Relaxed structures from a DFT study of interstitial W in InP (F-43m)

They can include metastable forms and reference structures, such as a clean host or a free molecule. Learned potentials proposed many of the starting structures, and made any amorphous part.

A periodic cell (In27P27W, atomic moments summing to 1.5 μB), relaxed in r2SCAN+rVV10 with forces of up to 0.24 eV/Å left:
55
Lattice="-8.8286 0 8.8286 0 8.8286 8.8286 -8.8286 8.8286 0" pbc="T T T"
In -5.975 5.911 0.113
In -2.92 0.158 2.916
In -2.941 5.853 2.928
In -5.917 8.785 2.909
In -5.892 2.932 2.96
P -4.42 4.407 4.419
P -7.376 7.324 4.403
P -10.246 10.363 4.433
In -11.656 5.906 5.81
In -5.855 0.091 5.922
In -8.818 2.933 5.892
In -2.947 2.946 5.885
In -5.89 5.887 5.888
In -8.864 8.791 5.862
In -2.914 8.779 5.909
In -5.894 11.515 5.879
In -0.129 5.879 5.96
P -7.356 4.409 7.359
P -10.298 7.327 7.367
P -4.4 7.32 7.377
P -7.392 10.186 7.396
P -13.219 10.318 7.382
P -10.323 13.174 7.406
In -8.863 0.157 8.847
In -5.886 2.945 8.827
In -8.846 5.853 8.841
In -11.785 8.798 8.816
In -8.829 11.71 8.839
In -5.865 8.78 8.865
In -11.739 14.718 8.865
P -10.31 4.381 10.296
P -13.24 7.327 10.299
P -7.368 7.317 10.304
P -10.292 10.234 10.316
P -16.169 10.355 10.348
P -4.441 10.354 10.25
P -13.199 13.177 10.283
P -7.39 13.184 10.326
P -10.3 16.246 10.302
In -5.805 5.89 11.652
In -8.864 14.719 11.74
In -8.8 8.791 11.803
In -11.766 11.712 11.779
In -17.565 11.931 11.854
P -13.11 16.101 13.097
P -10.303 7.317 13.233
P -13.211 10.182 13.207
P -10.275 13.184 13.216
P -7.351 10.285 13.26
P -15.981 13.366 13.449
W -14.692 15.054 14.738
P -13.465 13.355 15.966
P -10.366 10.36 16.165
P -16.347 16.096 16.31
In -11.88 11.923 17.566

A periodic cell (In27P27W, charge -1, atomic moments summing to 0.7 μB), relaxed in r2SCAN+rVV10 with forces of up to 0.23 eV/Å left:
55
Lattice="-8.8286 0 8.8286 0 8.8286 8.8286 -8.8286 8.8286 0" pbc="T T T"
In -0.183 2.667 2.807
In -5.944 8.794 2.849
In -5.899 3.054 2.924
P -4.393 4.459 4.439
P -7.408 7.362 4.393
P -10.516 10.131 4.361
In -6.067 11.542 5.716
In -2.82 3.034 5.852
In -8.871 3.051 5.903
In -5.913 5.926 5.886
In -11.739 5.953 5.918
In -8.951 8.796 5.856
In -8.704 14.595 5.916
In -5.66 0.623 6.143
P -7.357 4.458 7.41
P -4.439 7.383 7.355
P -7.458 10.216 7.355
P -10.249 13.293 7.401
P -10.287 7.327 7.465
P -12.971 10.668 7.664
In -2.974 5.889 8.816
In -5.935 8.83 8.847
In -3.04 11.807 8.767
In -14.71 5.966 8.879
In -11.708 8.861 8.921
In -8.824 11.772 8.853
In -8.793 5.898 8.954
In -14.778 11.868 8.995
P -16.272 10.142 10.13
P -10.373 16.234 10.248
P -10.349 4.366 10.28
P -13.162 7.327 10.341
P -4.498 10.366 10.267
P -7.382 13.327 10.277
P -7.278 7.332 10.426
P -10.193 10.287 10.425
P -13.213 13.299 10.381
In -3.28 8.641 11.724
In -8.907 14.778 11.716
In -11.674 5.9 11.835
In -11.765 11.766 11.798
In -8.699 8.827 11.925
In -14.703 14.608 11.918
P -16.361 12.946 13.065
P -13.26 10.207 13.162
P -10.342 13.32 13.241
P -10.194 7.329 13.348
P -7.314 10.464 13.312
P -13.394 16.372 13.713
In -11.771 8.826 14.691
W -14.775 14.601 14.688
P -13.441 13.181 16.003
P -10.361 10.369 16.133
P -15.757 16.388 16.069
In -8.897 8.658 17.361

A periodic cell (In27P27W, charge +1, atomic moments summing to 2.1 μB), relaxed in r2SCAN+rVV10 with forces of up to 0.18 eV/Å left:
55
Lattice="-8.8286 0 8.8286 0 8.8286 8.8286 -8.8286 8.8286 0" pbc="T T T"
In -5.925 5.907 0.126
In -2.917 0.135 2.903
In -2.939 5.848 2.941
In -5.902 8.792 2.925
In -5.887 2.947 2.954
P -4.42 4.407 4.424
P -7.365 7.34 4.415
P -10.267 10.336 4.439
In -5.886 0.104 5.889
In -8.818 2.945 5.89
In -2.95 2.948 5.887
In -11.645 5.901 5.857
In -5.888 5.888 5.889
In -0.113 5.897 5.917
In -8.856 8.795 5.875
In -2.924 8.791 5.901
In -5.888 11.499 5.889
P -7.352 4.407 7.357
P -10.291 7.338 7.39
P -4.41 7.338 7.366
P -7.403 10.209 7.405
P -13.23 10.297 7.372
P -10.316 13.214 7.385
In -5.886 2.947 8.824
In -8.833 5.848 8.841
In -11.773 8.817 8.831
In -8.832 11.752 8.831
In -11.76 14.728 8.845
In -8.874 0.136 8.861
In -5.875 8.79 8.854
P -10.305 4.387 10.3
P -13.217 7.34 10.312
P -7.38 7.338 10.3
P -16.16 10.332 10.334
P -10.3 10.282 10.304
P -4.446 10.339 10.265
P -13.218 13.212 10.29
P -7.384 13.212 10.321
P -10.301 16.217 10.304
In -5.854 5.897 11.664
In -8.831 8.816 11.773
In -11.771 11.751 11.774
In -17.611 11.855 11.814
In -8.842 14.729 11.763
P -10.307 7.338 13.222
P -13.201 10.21 13.202
P -7.37 10.295 13.232
P -10.281 13.209 13.222
P -13.176 16.13 13.199
P -16.027 13.276 13.408
W -14.706 14.902 14.726
P -13.417 13.293 16.014
P -10.342 10.341 16.16
P -16.24 16.136 16.249
In -11.834 11.858 17.604

A periodic cell (In27P27W, charge +2), relaxed in HSE06 with forces of up to 0.14 eV/Å left:
55
Lattice="-8.8286 0 8.8286 0 8.8286 8.8286 -8.8286 8.8286 0" pbc="T T T"
In -0.044 0.049 0.022
In -2.922 2.928 0.026
In -5.994 5.975 0.056
In -0.058 2.927 2.886
In -5.881 3.033 2.918
In -2.951 5.895 2.948
In -5.91 8.774 2.92
In -8.844 5.901 2.955
P -4.419 4.454 4.42
P -7.379 7.351 4.423
P -10.324 10.3 4.434
In -11.733 5.982 5.806
In -5.87 0.464 5.916
In -8.863 3.032 5.91
In -2.915 3.031 5.875
In -5.899 5.906 5.897
In -8.895 8.774 5.884
In -2.919 8.764 5.905
In -5.94 11.341 5.904
In -0.059 5.961 5.997
P -7.373 4.456 7.379
P -10.353 7.343 7.403
P -4.421 7.345 7.378
P -10.281 13.264 7.399
P -7.452 10.151 7.458
P -13.162 10.493 7.467
In -2.96 5.887 8.839
In -11.787 8.869 8.843
In -5.91 3.045 8.883
In -8.835 5.902 8.853
In -5.892 8.757 8.889
In -8.845 11.766 8.852
P -10.321 4.428 10.294
P -13.236 7.344 10.271
P -16.168 10.296 10.295
P -10.309 10.307 10.335
P -4.459 10.315 10.296
P -7.393 13.276 10.283
P -10.317 16.183 10.305
P -7.376 7.329 10.38
P -13.228 13.278 10.358
In -2.962 8.873 11.743
In -8.822 8.86 11.803
In -11.788 11.772 11.799
In -14.603 14.811 11.775
P -10.266 7.335 13.237
P -13.197 10.175 13.203
P -7.428 10.466 13.187
P -10.338 13.275 13.239
P -16.097 13.068 13.415
P -13.404 16.317 13.48
W -14.736 14.405 14.691
P -15.971 16.272 15.981
P -13.417 13.133 16.053
P -10.306 10.302 16.157

A periodic cell (In27P27W, charge +2, net moment 2 μB), relaxed in HSE06:
55
Lattice="-8.8286 0 8.8286 0 8.8286 8.8286 -8.8286 8.8286 0" pbc="T T T"
In -0.065 0.112 0.048
In -5.942 5.907 0.186
In -2.903 0.115 2.88
In -8.831 5.891 2.949
In -5.914 8.815 2.945
In -5.874 2.94 2.97
In -2.96 5.875 2.966
P -4.424 4.41 4.429
P -7.36 7.341 4.416
P -10.277 10.332 4.424
In -11.581 5.905 5.838
In -5.885 0.08 5.888
In -8.804 2.935 5.902
In -2.965 2.938 5.877
In -5.888 5.89 5.89
In -0.171 5.899 5.934
In -8.834 8.815 5.862
In -2.943 8.81 5.912
In -5.901 11.566 5.88
P -7.346 4.406 7.355
P -4.412 7.341 7.365
P -10.276 7.368 7.384
P -7.384 10.241 7.388
P -13.235 10.285 7.366
P -10.333 13.189 7.39
In -5.894 2.936 8.811
In -11.776 3.017 8.83
In -8.807 5.875 8.818
In -2.946 5.887 8.83
In -11.776 8.822 8.832
In -5.864 8.81 8.834
In -8.833 11.747 8.836
P -10.306 4.458 10.297
P -13.227 7.366 10.327
P -7.372 7.366 10.292
P -16.178 10.33 10.325
P -10.3 10.275 10.303
P -4.432 10.34 10.269
P -13.212 13.19 10.274
P -7.388 13.19 10.342
P -10.304 16.183 10.303
In -5.839 5.899 11.609
In -8.846 3.009 11.751
In -8.828 8.826 11.777
In -11.77 11.743 11.773
P -10.316 7.366 13.23
P -13.221 10.242 13.225
P -7.36 10.286 13.241
P -10.263 13.184 13.218
P -13.196 16.092 13.232
P -16.071 13.294 13.369
W -14.711 14.79 14.713
P -13.377 13.322 16.052
P -10.335 10.338 16.174
P -16.205 16.093 16.22

A periodic cell (In27P27W, charge +2, net moment 4 μB), relaxed in HSE06 with forces of up to 0.15 eV/Å left:
55
Lattice="-8.8286 0 8.8286 0 8.8286 8.8286 -8.8286 8.8286 0" pbc="T T T"
In -0.06 0.104 0.055
In -5.912 5.899 0.14
In -2.892 0.106 2.888
In -5.897 8.803 2.944
In -5.882 2.955 2.954
In -8.825 5.893 2.953
In -2.956 5.861 2.956
P -4.424 4.406 4.426
P -7.355 7.346 4.419
P -10.278 10.318 4.441
In -5.884 0.154 5.892
In -8.821 2.954 5.894
In -2.952 2.955 5.884
In -11.636 5.898 5.867
In -5.887 5.886 5.89
In -0.138 5.89 5.905
In -8.832 8.801 5.879
In -2.943 8.801 5.896
In -5.892 11.567 5.886
P -7.348 4.403 7.354
P -4.416 7.348 7.359
P -10.285 7.356 7.387
P -7.39 10.238 7.391
P -13.218 10.31 7.385
P -10.317 13.212 7.388
In -11.776 2.966 8.83
In -5.889 2.953 8.825
In -8.819 5.862 8.819
In -2.951 5.893 8.824
In -11.768 8.818 8.839
In -5.88 8.801 8.832
In -8.833 11.75 8.836
P -10.301 4.421 10.302
P -13.22 7.355 10.321
P -7.385 7.355 10.286
P -16.165 10.317 10.325
P -10.297 10.28 10.306
P -4.439 10.319 10.276
P -13.214 13.212 10.288
P -7.385 13.214 10.323
P -10.302 16.178 10.304
In -5.868 5.893 11.636
In -8.83 2.965 11.772
In -8.832 8.818 11.773
In -11.768 11.748 11.771
P -10.318 7.354 13.219
P -13.214 10.239 13.217
P -7.378 10.313 13.225
P -10.284 13.212 13.221
P -13.224 16.157 13.223
P -16.102 13.252 13.33
W -14.707 14.847 14.723
P -13.335 13.25 16.099
P -10.328 10.321 16.165
P -16.21 16.157 16.205

A periodic cell (In27P27W), relaxed in HSE06:
55
Lattice="-8.8286 0 8.8286 0 8.8286 8.8286 -8.8286 8.8286 0" pbc="T T T"
In -0.174 2.837 2.928
In -5.896 3.032 2.909
P -4.409 4.442 4.421
P -7.375 7.361 4.407
P -10.461 10.179 4.413
In -5.965 11.428 5.745
In -11.741 6 5.834
In -8.854 3.028 5.91
In -2.896 3.008 5.882
In -5.9 5.902 5.889
In -2.87 8.739 5.875
In -8.913 8.781 5.87
In -8.699 14.582 5.922
In -5.757 0.512 6.034
P -7.351 4.442 7.4
P -10.314 7.332 7.435
P -4.408 7.347 7.354
P -7.419 10.195 7.368
P -10.254 13.252 7.375
P -13.086 10.564 7.583
In -2.92 5.884 8.802
In -14.793 6.005 8.839
In -5.908 8.777 8.841
In -8.807 11.765 8.831
In -3.017 11.785 8.776
In -8.815 5.879 8.9
In -11.734 8.862 8.893
In -14.757 11.871 8.983
P -10.361 4.386 10.271
P -13.204 7.332 10.296
P -16.256 10.256 10.269
P -4.489 10.329 10.264
P -13.145 13.276 10.34
P -7.376 13.306 10.266
P -10.334 16.207 10.28
P -7.311 7.312 10.38
P -10.214 10.283 10.375
In -3.155 8.733 11.738
In -14.743 8.801 11.71
In -11.734 5.895 11.797
In -11.737 11.755 11.8
In -14.632 14.651 11.807
In -8.859 14.751 11.75
In -8.745 8.809 11.861
P -16.028 12.913 13.013
P -13.156 10.148 13.184
P -7.363 10.446 13.247
P -10.322 13.299 13.247
P -10.182 7.264 13.293
P -13.426 16.333 13.551
W -14.814 14.47 14.647
P -13.41 13.233 15.984
P -10.334 10.329 16.143
P -15.92 16.388 16.053
In -8.859 8.785 17.535

A periodic cell (In27P27W, charge -1, net moment 3 μB), relaxed in HSE06 with forces of up to 0.12 eV/Å left:
55
Lattice="-8.8286 0 8.8286 0 8.8286 8.8286 -8.8286 8.8286 0" pbc="T T T"
In -3.704 6.64 3.661
P -4.49 4.336 4.444
P -7.394 7.312 4.407
P -10.279 10.274 4.354
W -5.354 8.352 5.267
In -2.925 2.911 5.812
In -8.868 8.768 5.832
In -6.029 5.65 5.955
P -7.281 10.208 7.249
P -10.284 7.288 7.305
P -4.471 7.348 7.317
P -13.227 10.28 7.295
P -10.258 13.205 7.268
P -7.487 4.333 7.446
In -2.906 5.89 8.699
In -11.725 8.805 8.711
In -8.754 11.737 8.706
In -5.864 2.918 8.78
In -5.868 8.78 8.846
In -11.697 3.026 8.909
In -8.959 5.82 8.93
P -13.186 7.326 10.113
P -16.237 10.349 10.229
P -10.222 10.252 10.181
P -13.205 13.247 10.198
P -7.308 13.201 10.213
P -10.283 16.151 10.232
P -7.348 7.299 10.262
P -4.387 10.278 10.26
P -10.492 4.577 10.478
In -14.657 8.876 11.452
In -11.676 11.781 11.595
In -8.917 3.018 11.666
In -8.775 8.805 11.704
In -2.922 8.802 11.72
In -5.865 11.736 11.719
In -14.688 14.671 11.72
In -8.771 14.696 11.67
P -10.172 7.339 13.191
P -7.344 10.278 13.197
P -13.084 10.37 13.156
P -16.14 13.167 13.175
P -10.259 13.225 13.15
P -13.222 16.149 13.191
In -14.631 11.73 14.625
In -17.587 14.659 14.631
In -11.752 14.665 14.648
In -5.869 8.803 14.658
In -11.497 8.873 14.693
In -8.838 11.745 14.656
P -13.193 13.176 16.128
P -16.159 16.147 16.128
P -10.249 10.351 16.245
In -14.663 14.665 17.555
In -17.619 17.622 17.609

A periodic cell (In27P27W, charge +1, net moment 1 μB), relaxed in HSE06 with forces of up to 0.10 eV/Å left:
55
Lattice="-8.8286 0 8.8286 0 8.8286 8.8286 -8.8286 8.8286 0" pbc="T T T"
In -5.963 5.959 0.024
In -0.074 2.902 2.883
In -5.882 3.023 2.917
In -5.904 8.773 2.882
P -4.404 4.441 4.418
P -7.367 7.352 4.407
P -10.348 10.265 4.414
In -11.756 5.949 5.822
In -5.918 11.346 5.833
In -8.862 3.018 5.901
In -2.875 3.032 5.874
In -5.893 5.897 5.885
In -2.89 8.748 5.892
In -8.891 8.772 5.871
In -5.817 0.455 5.964
In -8.785 14.743 5.983
P -7.359 4.44 7.375
P -10.337 7.326 7.394
P -4.41 7.338 7.363
P -7.421 10.156 7.42
P -10.249 13.274 7.396
P -13.108 10.51 7.494
In -8.812 11.762 8.836
In -2.985 11.788 8.806
In -11.771 14.708 8.828
In -5.906 3.024 8.902
In -8.83 5.884 8.854
In -5.89 8.751 8.871
In -11.749 8.856 8.855
P -10.335 4.407 10.276
P -13.208 7.326 10.269
P -16.198 10.27 10.268
P -10.255 10.291 10.34
P -4.469 10.317 10.28
P -13.198 13.265 10.345
P -7.381 13.283 10.28
P -10.325 16.194 10.293
P -7.353 7.308 10.367
In -3.024 8.831 11.745
In -11.75 5.891 11.783
In -8.784 8.828 11.821
In -11.759 11.755 11.787
In -14.626 14.732 11.786
In -8.848 14.738 11.764
P -13.164 10.141 13.177
P -7.393 10.439 13.213
P -10.329 13.277 13.23
P -10.224 7.304 13.26
P -16.071 12.972 13.279
P -13.394 16.313 13.48
W -14.823 14.435 14.632
P -13.426 13.174 16.009
P -15.957 16.35 16.069
P -10.329 10.321 16.151
In -8.869 8.831 17.6

A periodic cell (In27P27W, charge +3, net moment 1 μB), relaxed in HSE06:
55
Lattice="-8.8286 0 8.8286 0 8.8286 8.8286 -8.8286 8.8286 0" pbc="T T T"
In -5.902 5.872 0.195
In -2.893 0.152 2.878
In -8.836 5.913 2.942
In -5.912 8.793 2.938
In -5.881 2.96 2.972
In -2.959 5.866 2.961
P -4.424 4.419 4.428
P -7.363 7.342 4.415
P -10.277 10.336 4.446
In -5.893 0.165 5.884
In -8.809 2.962 5.9
In -2.964 2.962 5.878
In -11.582 5.877 5.877
In -5.889 5.896 5.886
In -0.179 5.881 5.895
In -8.839 8.797 5.865
In -2.936 8.794 5.913
In -5.881 11.46 5.896
P -7.348 4.421 7.351
P -4.413 7.341 7.362
P -10.285 7.362 7.39
P -7.404 10.209 7.412
P -13.221 10.309 7.379
P -10.323 13.207 7.393
In -11.768 2.977 8.844
In -5.891 2.963 8.806
In -8.814 5.865 8.82
In -2.939 5.913 8.83
In -11.773 8.827 8.833
In -5.863 8.791 8.842
In -8.834 11.747 8.834
In -8.893 0.153 8.887
P -10.306 4.442 10.301
P -13.217 7.361 10.317
P -7.384 7.362 10.294
P -16.15 10.336 10.323
P -10.305 10.284 10.301
P -4.454 10.34 10.277
P -13.205 13.208 10.276
P -7.399 13.2 10.335
P -10.301 16.212 10.301
In -5.877 5.875 11.595
In -8.852 2.968 11.742
In -8.838 8.831 11.767
In -11.772 11.748 11.77
P -10.313 7.365 13.218
P -13.196 10.209 13.199
P -7.387 10.312 13.223
P -10.273 13.202 13.209
P -13.239 16.075 13.268
P -16.002 13.278 13.434
W -14.717 14.836 14.715
P -13.421 13.297 16.012
P -10.33 10.34 16.157
P -16.166 16.074 16.191

A periodic cell (In27P27W, charge +3, net moment 3 μB), relaxed in HSE06:
55
Lattice="-8.8286 0 8.8286 0 8.8286 8.8286 -8.8286 8.8286 0" pbc="T T T"
In -2.921 2.95 0.031
In -0.083 0.115 0.074
In -5.893 5.883 0.187
In -2.873 0.114 2.865
In -0.045 2.936 2.897
In -5.882 2.964 2.963
In -8.82 5.89 2.956
In -2.962 5.871 2.967
In -5.9 8.799 2.956
P -4.423 4.413 4.427
P -7.359 7.341 4.418
P -10.282 10.316 4.449
In -5.891 0.199 5.886
In -8.814 2.965 5.895
In -2.96 2.965 5.885
In -11.59 5.88 5.885
In -5.888 5.889 5.888
In -0.177 5.881 5.89
In -8.821 8.8 5.877
In -2.951 8.798 5.903
In -5.884 11.535 5.892
P -7.349 4.414 7.352
P -4.415 7.34 7.361
P -10.276 7.368 7.39
P -7.391 10.238 7.398
P -13.214 10.317 7.389
P -10.32 13.208 7.392
In -5.89 2.966 8.814
In -8.809 5.871 8.813
In -2.955 5.89 8.821
In -11.767 8.823 8.838
In -5.872 8.799 8.824
In -8.836 11.748 8.837
P -10.305 4.446 10.3
P -13.214 7.369 10.33
P -7.385 7.37 10.281
P -16.153 10.314 10.319
P -10.303 10.283 10.302
P -4.448 10.32 10.284
P -13.213 13.209 10.285
P -7.389 13.205 10.326
P -10.3 16.167 10.304
In -5.885 5.884 11.597
In -8.839 8.826 11.764
In -11.768 11.749 11.769
P -10.322 7.37 13.22
P -13.207 10.238 13.213
P -7.391 10.319 13.214
P -10.278 13.205 13.214
P -13.255 16.122 13.278
P -16.079 13.26 13.356
W -14.728 14.814 14.704
P -13.352 13.284 16.08
P -10.324 10.322 16.157
P -16.156 16.122 16.177

A periodic cell (In27P27W, charge +1, net moment 3 μB), relaxed in DD-RSH-CAM:
55
Lattice="-8.8286 0 8.8286 0 8.8286 8.8286 -8.8286 8.8286 0" pbc="T T T"
In -5.902 5.899 0.117
In -0.049 2.933 2.911
In -5.884 2.961 2.955
In -8.837 5.912 2.964
In -2.958 5.88 2.958
In -5.905 8.835 2.966
P -4.425 4.419 4.434
P -7.374 7.372 4.437
P -10.328 10.293 4.414
In -5.857 0.164 5.9
In -2.966 2.939 5.891
In -8.834 2.97 5.901
In -11.682 5.922 5.919
In -5.895 5.904 5.893
In -0.177 5.875 5.949
In -8.868 8.827 5.894
In -2.942 8.821 5.9
In -5.911 11.569 5.961
P -7.361 4.433 7.366
P -10.299 7.382 7.431
P -4.415 7.357 7.365
P -7.421 10.235 7.44
P -13.239 10.355 7.438
P -10.357 13.202 7.42
In -8.797 0.038 8.806
In -8.822 5.888 8.845
In -2.961 5.896 8.841
In -5.881 8.811 8.837
In -5.9 3.002 8.862
In -11.777 8.861 8.878
In -8.851 11.769 8.877
P -10.321 4.429 10.293
P -13.237 7.379 10.338
P -7.374 7.387 10.297
P -16.173 10.313 10.31
P -4.437 10.334 10.269
P -7.387 13.237 10.339
P -13.241 13.278 10.325
P -10.267 16.183 10.262
P -10.319 10.318 10.367
In -5.811 6.017 11.683
In -2.918 8.871 11.67
In -8.825 8.835 11.798
In -11.801 11.81 11.814
P -10.319 7.363 13.24
P -7.378 10.337 13.246
P -13.233 10.277 13.254
P -10.299 13.26 13.258
P -13.15 16.315 13.367
P -16.303 13.082 13.455
W -14.828 14.635 14.374
P -13.351 13.298 16.14
P -16.122 16.137 16.133
P -10.305 10.309 16.179
In -11.788 11.81 17.627

A periodic cell (In27P27W, net moment 2 μB), relaxed in DD-RSH-CAM with forces of up to 0.15 eV/Å left:
55
Lattice="-8.8286 0 8.8286 0 8.8286 8.8286 -8.8286 8.8286 0" pbc="T T T"
In -0.093 0.109 0.037
In -2.952 0.105 2.945
In -5.897 2.983 2.945
In -8.848 5.925 2.942
P -4.423 4.436 4.42
P -7.363 7.371 4.407
P -10.28 10.354 4.438
In -11.677 5.918 5.784
In -5.842 11.475 5.831
In -5.865 0.172 5.895
In -8.832 2.968 5.88
In -2.944 2.99 5.892
In -5.898 5.905 5.888
In -8.848 8.823 5.879
In -2.882 8.76 5.893
In -8.84 14.692 6.131
P -7.356 4.421 7.361
P -10.296 7.346 7.359
P -4.418 7.359 7.366
P -7.374 10.239 7.383
P -13.195 10.359 7.396
P -10.358 13.222 7.451
In -11.822 3.035 8.811
In -5.891 2.968 8.846
In -8.817 5.895 8.839
In -11.798 8.791 8.822
In -8.836 11.743 8.84
In -6.08 14.692 8.836
In -2.966 5.91 8.861
In -5.882 8.816 8.856
P -13.276 7.266 10.233
P -10.316 4.442 10.3
P -7.335 7.336 10.327
P -10.285 10.219 10.305
P -16.198 10.333 10.322
P -4.439 10.358 10.277
P -13.193 13.22 10.301
P -7.43 13.229 10.341
P -10.33 16.226 10.319
In -14.723 8.771 11.69
In -14.59 14.749 11.728
In -8.837 3.012 11.784
In -11.773 5.919 11.789
In -8.817 8.776 11.816
In -11.748 11.722 11.752
P -13.168 10.143 13.169
P -7.375 10.335 13.214
P -15.945 13.143 13.169
P -10.28 13.224 13.183
P -10.222 7.261 13.309
P -13.235 16.264 13.273
W -14.963 14.426 14.889
P -13.221 13.218 15.935
P -10.357 10.364 16.164
P -16.147 16.43 16.216

A periodic cell (In27P27W, charge -1, net moment 1 μB), relaxed in DD-RSH-CAM:
55
Lattice="-8.8286 0 8.8286 0 8.8286 8.8286 -8.8286 8.8286 0" pbc="T T T"
In -3.715 6.584 3.677
P -10.257 10.288 4.327
P -4.425 4.228 4.374
P -7.372 7.264 4.523
W -5.342 8.2 5.3
In -8.829 8.843 5.832
In -11.722 11.704 5.828
In -5.964 5.491 5.901
P -10.228 7.31 7.28
P -4.55 7.284 7.316
P -13.21 10.264 7.312
P -7.314 10.321 7.263
P -10.283 13.237 7.272
P -7.465 4.264 7.439
In -2.933 5.878 8.746
In -11.681 8.79 8.703
In -8.796 11.791 8.748
In -5.885 8.846 8.775
In -14.683 11.706 8.816
In -11.687 3.047 8.887
In -8.922 5.805 8.884
P -13.138 7.327 10.123
P -7.317 7.312 10.189
P -10.236 10.263 10.201
P -4.37 10.278 10.211
P -13.204 13.212 10.244
P -7.31 13.229 10.238
P -10.272 16.144 10.244
P -16.227 10.316 10.283
P -10.487 4.614 10.447
In -14.564 8.891 11.487
In -8.922 3.052 11.645
In -8.741 8.789 11.649
In -5.861 5.878 11.7
In -2.915 8.819 11.703
In -11.73 11.692 11.684
In -5.872 11.691 11.676
In -8.777 14.695 11.722
P -10.16 7.328 13.11
P -7.351 10.265 13.178
P -16.187 13.248 13.152
P -10.283 13.206 13.17
P -13.213 16.17 13.177
P -13.242 10.387 13.278
In -8.789 5.883 14.642
In -11.504 8.881 14.56
In -5.86 8.817 14.651
In -8.855 11.707 14.657
In -14.694 11.886 14.661
In -11.739 14.704 14.651
P -16.162 16.176 16.131
P -10.299 10.309 16.217
P -13.187 13.251 16.157
In -14.676 14.714 17.585
In -17.627 17.637 17.616

A periodic cell (In27P27W, charge +6), relaxed in DD-RSH-CAM:
55
Lattice="-8.8286 0 8.8286 0 8.8286 8.8286 -8.8286 8.8286 0" pbc="T T T"
In -0.135 0.123 0.136
In -2.812 2.801 0.13
In -5.888 5.924 0.293
In -2.801 0.127 2.809
In -0.132 2.796 2.814
In -5.869 2.971 2.975
In -8.787 5.883 2.987
In -2.979 5.854 2.981
In -5.897 8.78 2.993
P -4.422 4.407 4.43
P -7.34 7.326 4.438
P -10.289 10.28 4.494
In -5.892 0.294 5.885
In -8.8 2.973 5.9
In -2.972 2.971 5.879
In -11.483 5.925 5.888
In -5.885 5.864 5.891
In -0.292 5.924 5.881
In -8.782 8.78 5.885
In -2.989 8.783 5.896
In -5.893 11.487 5.885
P -4.43 7.329 7.344
P -7.349 4.409 7.351
P -10.258 7.408 7.431
P -13.195 10.332 7.412
P -7.399 10.263 7.408
P -10.325 13.203 7.392
In -5.902 2.973 8.803
In -8.795 5.856 8.798
In -2.983 5.887 8.792
In -5.873 8.785 8.788
In -8.835 11.776 8.836
In -11.75 8.863 8.858
P -10.3 4.463 10.305
P -13.176 7.407 10.349
P -7.43 7.417 10.256
P -16.115 10.278 10.312
P -10.31 10.344 10.298
P -4.479 10.282 10.297
P -13.217 13.206 10.278
P -7.386 13.198 10.33
P -10.296 16.096 10.305
In -5.897 5.927 11.485
In -8.865 8.871 11.739
In -11.775 11.778 11.769
P -10.346 7.413 13.173
P -13.202 10.263 13.204
P -7.413 10.335 13.187
P -10.276 13.201 13.215
P -16.056 13.373 13.378
P -13.368 16.06 13.372
W -14.715 14.701 14.721
P -10.306 10.281 16.116
P -13.376 13.373 16.057
P -16.064 16.061 16.066

A periodic cell (In27P27W, charge +5, net moment 1 μB), relaxed in DD-RSH-CAM:
55
Lattice="-8.8286 0 8.8286 0 8.8286 8.8286 -8.8286 8.8286 0" pbc="T T T"
In -0.12 0.139 0.113
In -2.871 2.893 0.078
In -5.896 5.913 0.272
In -2.827 0.135 2.823
In -0.086 2.877 2.856
In -5.867 2.957 2.98
In -8.796 5.892 2.974
In -2.967 5.857 2.975
In -5.9 8.792 2.971
P -4.42 4.41 4.428
P -7.342 7.335 4.428
P -10.285 10.298 4.47
In -5.889 0.219 5.887
In -8.795 2.96 5.904
In -2.972 2.958 5.874
In -11.502 5.912 5.874
In -5.882 5.875 5.886
In -0.259 5.914 5.893
In -8.799 8.79 5.872
In -2.967 8.793 5.904
In -5.885 11.494 5.882
P -7.344 4.414 7.349
P -4.423 7.335 7.347
P -10.261 7.394 7.415
P -13.206 10.312 7.397
P -7.393 10.252 7.399
P -10.327 13.196 7.389
In -5.901 2.961 8.798
In -8.799 5.856 8.803
In -2.969 5.893 8.799
In -5.864 8.793 8.803
In -11.751 8.851 8.849
In -8.828 11.768 8.832
P -10.299 4.46 10.302
P -13.183 7.394 10.341
P -7.411 7.4 10.262
P -16.132 10.299 10.315
P -10.299 10.324 10.297
P -4.463 10.303 10.288
P -13.212 13.199 10.268
P -7.384 13.191 10.338
P -10.295 16.126 10.301
In -5.88 5.916 11.509
In -8.85 8.856 11.748
In -11.767 11.77 11.765
P -10.333 7.4 13.189
P -13.198 10.253 13.202
P -7.396 10.314 13.206
P -10.264 13.192 13.212
P -13.328 16.034 13.345
P -16.058 13.322 13.37
W -14.71 14.681 14.717
P -10.317 10.308 16.135
P -13.363 13.327 16.063
P -16.083 16.031 16.102
